Computed values

formula	space group	case	functional	volume [Å³/atom]	measured
In<sub>2</sub>GaYN<sub>4</sub>	P3m1	-	PET-MAD-S 1.6 (machine-learned potential)	15.2	-
2H-stannic sulfide	P-3m1	(0001) plane strained biaxially by +3%	PBEsol+D3(BJ)	21.5	-
Ge4SeS3	R3m	-	MACE-MPA-0 (machine-learned potential)	21.8	-
Ge<sub>2</sub>BiGaTe<sub>5</sub>	P3m1	(0001) plane strained biaxially by -3%	DFT-LDA	26.6	-
2H-WSe2	P63/mmc	+1% uniaxial strain along [1-100]	GFN1-xTB (tight binding)	19.0	unstrained WSe2 (P63/mmc): volume = 20.26 Å³/atom (diffraction)
B1 sodium iodide	-	-	PW91	34.7	volume = 33.90 Å³/atom (diffraction)
InAlO<sub>3</sub>	C2/m	-	DFT-LDA	10.6	-
In<sub>2</sub>GaAlSb<sub>4</sub>	R3m	-	DFT-LDA	30.9	-